Simulation summary

* SrLaAuSe3 (Cmcm): r²SCAN and r²SCAN+rVV10 static dielectric constant ε0 17.4
* polar Dion–Jacobson phase CsNdNb2O7: r2SCAN meta-GGA static dielectric constant ε0 23.1 [measured: static permittivity = 55 (n=2 Dion-Jacobson layered perovskite, polar orthorhombic P21am, ceramic, 300 K, impedance spectroscopy)]
* natisite-type Li2VSiO5: r²SCAN+U and HSE06 static dielectric constant ε0 11.8
* alluaudite-type NaMn3(HPO4)2(PO4): r²SCAN+U and HSE06 static dielectric constant ε0 9.1
* Sr2BiV3O11 (P-1): r2SCAN meta-GGA static dielectric constant ε0 17.1
* kyanite-type Al2GeO5: r2SCAN meta-GGA static dielectric constant ε0 8.6
* paraelectric K2SeO4: r2SCAN meta-GGA (remark: has imaginary modes) static dielectric constant ε0 7.6
* harmunite (CaFe2O4): r²SCAN+U and HSE06 static dielectric constant ε0 20.7
* Na3NpO4(OH)2 (Fdd2): r2SCAN meta-GGA static dielectric constant ε0 9.4
* SrB4O6F2 (P-1): r2SCAN meta-GGA static dielectric constant ε0 4.7
* Ca3Sb2 (P-3m1): r²SCAN and r²SCAN+rVV10 static dielectric constant ε0 14.6
* Sn3GeS4 (Pm): r²SCAN and r²SCAN+rVV10 static dielectric constant ε0 26.4
* AgNiCoF6 (C2/c): r²SCAN+U and HSE06 static dielectric constant ε0 6.6
* CaTi2O5 (Cmcm): r2SCAN meta-GGA static dielectric constant ε0 8.8
* Ba2Ce(CO3)3F (P21/m): r²SCAN+U and HSE06 static dielectric constant ε0 9.9
* monoclinic Rb2MoO4: r2SCAN meta-GGA static dielectric constant ε0 6.4